## MgTi4O8 in R-3m
optB88-vdW results
N(E) within ~0.4 eV of E_F: 0.344 states/eV per atom

## HfCSi2Te8 in P3m1
PBE+D3(BJ) results
N(E) within ~0.4 eV of E_F: 0.630 states/eV per atom

## TaMoSn2S8 in Pmm2
DFT (LDA) results
N(E) within ~0.4 eV of E_F: 0.415 states/eV per atom

## Ti2HfO5 in Cm, +2.4% equibiaxial strain in (001), other strain components zero
DFT-PBE results
N(E) within ~0.4 eV of E_F: 0.421 states/eV per atom

## RuCo2PdSi8 in P4/mmm, at 8 GPa
LAK results
N(E) within ~0.4 eV of E_F: 0.277 states/eV per atom

## AuCdSn2 in P-6m2, P-6m2 ordering, 75% unlike pairs
DFT-PBE results
N(E) within ~0.4 eV of E_F: 0.444 states/eV per atom

## TaVN2 in P-6
DFT-PBEsol results
remark: doubtful
N(E) within ~0.4 eV of E_F: 0.311 states/eV per atom

## InGaSbBi in R3m
DFT-r2SCAN results
N(E) within ~0.4 eV of E_F: 0.085 states/eV per atom

## Zr3CN2 in C2/m, fixed Ti3CN2 cell
BLYP results
N(E) within ~0.4 eV of E_F: 0.227 states/eV per atom

## Ti3Ta5C4 in P3m1, -2% biaxial strain in the (0001) plane
DFT-PBE results
N(E) within ~0.4 eV of E_F: 0.623 states/eV per atom
total energy per atom referenced to zero strain: 16.97 meV/atom
mean in-plane normal stress in the tension-positive convention: -10.06 GPa

## Hf5Nb3C8 in P4/mmm
LAK results
N(E) within ~0.4 eV of E_F: 0.210 states/eV per atom

## NbSi3C2Ge2 in P3m1
DFT (LDA) results
N(E) within ~0.4 eV of E_F: 0.381 states/eV per atom

## ordered Ta0.5Nb0.5WSe4 in Pmm2, -1.6% biaxial strain parallel to (010)
GFN1-xTB (tight binding) results
N(E) within ~0.4 eV of E_F: 0.497 states/eV per atom
total energy per atom referenced to zero strain: 5.216 meV/atom
mean in-plane normal stress in the tension-positive convention: -2.719 GPa

## HfNbO4 in I41/amd, +0.75% biaxial strain in the (100) plane
DFT-PBE results
remark: doubtful: the average over energy may be far from the value at the Fermi level itself, and can even change the other way
N(E) within ~0.4 eV of E_F: 0.623 states/eV per atom

## V4AlC3 MAX phase in P63/mmc, +1.5% biaxial strain in the (0001) plane
DFT-PBE results
N(E) within ~0.4 eV of E_F: 0.459 states/eV per atom
total energy per atom referenced to zero strain: 6.425 meV/atom
mean in-plane normal stress in the tension-positive convention: 6.870 GPa

## Ga3B3N4P2 in P3m1, at 3 GPa
DFT (LDA) results
N(E) within ~0.4 eV of E_F: 0.254 states/eV per atom

## PbSi2C2Sn in P3m1, fixed GeSi2C2Sn cell
DFT-PBE results
N(E) within ~0.4 eV of E_F: 0.299 states/eV per atom

## NbZrSi2O8 in I-4m2, +3% biaxial strain parallel to (110)
DFT-r2SCAN results
N(E) within ~0.4 eV of E_F: 0.230 states/eV per atom

## Mo3ReS4Se4 in P3m1, -1% biaxial strain parallel to (0001)
GFN1-xTB (tight binding) results
remark: doubtful: it relaxed to a cell whose proportions differ from the given one's by over 8%
N(E) within ~0.4 eV of E_F: 0.284 states/eV per atom
total energy per atom referenced to zero strain: 2.121 meV/atom
mean in-plane normal stress in the tension-positive convention: -1.605 GPa

## MgTi11Si8 in P4/m
AM05 results
N(E) within ~0.4 eV of E_F: 0.740 states/eV per atom

## KCoF3 in P4/mmm, -2% uniaxial strain along [100]
AM05 results
N(E) within ~0.4 eV of E_F: 0.699 states/eV per atom
largest local spin magnetic moment μ_spin: 2.620 μ_B
total energy per atom referenced to zero strain: 1.271 meV/atom
tension-positive uniaxial stress: -2.069 GPa
observed: unstrained KCoF3 (P4/mmm): ordered moment = 3.33 μB (powder, for Co, neutron diffraction)

## C2Si in P3m1
DFT-PBE results
N(E) within ~0.4 eV of E_F: 0.128 states/eV per atom

## CrSeO6 in Pmma
DFT-PBE results
remark: doubtful
N(E) within ~0.4 eV of E_F: 0.357 states/eV per atom

## IrPtO4 in Pmmm, -0.5% biaxial strain parallel to (001)
DFT-PBE results
N(E) within ~0.4 eV of E_F: 0.504 states/eV per atom
total energy per atom referenced to zero strain: 1.116 meV/atom
mean in-plane normal stress in the tension-positive convention: -2.998 GPa